DFT results

At the PBE0 level, tetragonal ScLuLi2O4 (I-4m2) shows a calculated band-gap energy of 6.75 eV.

According to hybrid DFT (HSE06), orthorhombic CoF3 (Ibam) has a calculated band-gap energy of 4.10 eV.

According to DFT (PBE), tetragonal V2HfH4 (I41/a) has a calculated band-gap energy of 0.00 eV.

At the r2SCAN+rVV10 level, NaSe (P63/mmc) shows a calculated band-gap energy of 0.82 eV.

According to GW (G₀W₀@r2SCAN), cubic InCsCl3 (Fm-3m) (start: r²SCAN) has a calculated band-gap energy of 3.07 eV. Experimentally, InCsCl3 (charge-ordered distorted double perovskite, I4/m) has an optical gap of 3.0 eV (300 K, optical absorbance).

According to hybrid DFT (HSE06), triclinic PdBeF6 (P-1) has a calculated band-gap energy of 3.60 eV.

According to DFT (r2SCAN), Ca5Pd6Ge6 (Im-3m) has a calculated band-gap energy of 0.00 eV.

According to r2SCAN+rVV10, trigonal SrGeTeO6 (P312) has a calculated band-gap energy of 4.01 eV.